Task: estimate the r²SCAN result for Tl2CdSiTe4 [I-42m].
Answer: volume 32.7 Å³ per atom

Task: estimate the HSEsol+SOC result for PtY2Si [P21/m].
Answer: D(E) averaged from about 0.2 eV below to about 0.2 eV above E_F 0.215 states/eV per atom

Q: What does SCAN+rVV10 give for Pd at the Si position in C54 TiSi2 (1 of 24 replaced) (remark: doubtful: it includes the strain energy of another functional's geometry)?
A: The ΔE_sub is 0.93 eV.

Task: estimate the r²SCAN result for a neutral Sb monovacancy (site 5 of 6) in Al3GaIn2Sb6 [Pm] (pure-element reservoirs, 24-atom supercell).
Answer: formation enthalpy 2.95 eV

Q: What does HSE give for a NbTa2TiC4(110) slab [P4mm] (8.8 Å slab) (remark: doubtful: it includes the strain energy of another functional's geometry)?
A: The surface formation energy is 1.65 J/m².

In the lab, MoCaO4 (I41/a) shows a formation enthalpy of -1546 kJ/mol (298 K, Kubaschewski's thermochemical tables).
Task: estimate the DFT-LDA result for MoCaO4 [P4/nbm] (remark: doubtful: it includes the strain energy of another functional's geometry).
Answer: heat of formation -2.85 eV/atom

Task: estimate the r²SCAN result for Cu substituting for Ni (next to 3 B and 10 Ni) in Ni3B [P1] (1 in 24).
Answer: ΔE_sub 0.33 eV

Task: estimate the GGA-PBEsol result for a Pd6SiSb2(10-10) slab [P-62m] (12.1 Å slab).
Answer: computed bandgap 0.00 eV